ZnHgMg₂S₄ (space group No. 8) by DFT-PBEsol => orientationally averaged effective hole mass (harmonic average) 0.612 m_e, G_VRH 19.51 GPa, Hill Young's modulus E_H 53.01 GPa
Zn₂AsI (space group No. 160) by PBE+D3(BJ) (remark: without LO-TO splitting) => maximum zone-center phonon frequency (no LO-TO splitting) 261 1/cm
SnGe (space group No. 166) by DFT-PBE => N(E_F) 0.176 states/eV per atom
orthorhombic bismuth sulfide by PET-OMAD-S+D3(BJ) (machine-learned potential) => V/N 22.9 A^3/atom [experiment: volume = 25.36 Å³/atom (diffraction)]
PdSb2 (space group C2/c), -1.2% biaxial strain in the (001) plane by DFT-PBE => V/N 26.5 A^3/atom [experiment: unstrained PdSb2 (Pa-3): volume = 22.45 Å³/atom (diffraction)]
CoCu₂SiS₄ (space group No. 121), at a pressure of 2.5 GPa by DFT-PBEsol => density of states N(E) averaged over approximately E_F ± 0.4 eV 0.412 states/eV per atom, maximum spin magnetic moment on a single atom 1.872 μ_B
Hg₂SnCdSe₄ (space group No. 47) by DFT-r2SCAN => D_calc 8.108 g/cc, nearest-neighbor distance averaged over all atoms 2.871 Å, a-axis lattice constant 4.101 Å, b 5.792 Å, c-axis lattice parameter 8.175 Å, mean Se-site bond distance (CN = 6) 2.896 Å
YScPb (space group I4/mmm) by DFT (LDA) => V/N 25.2 A^3/atom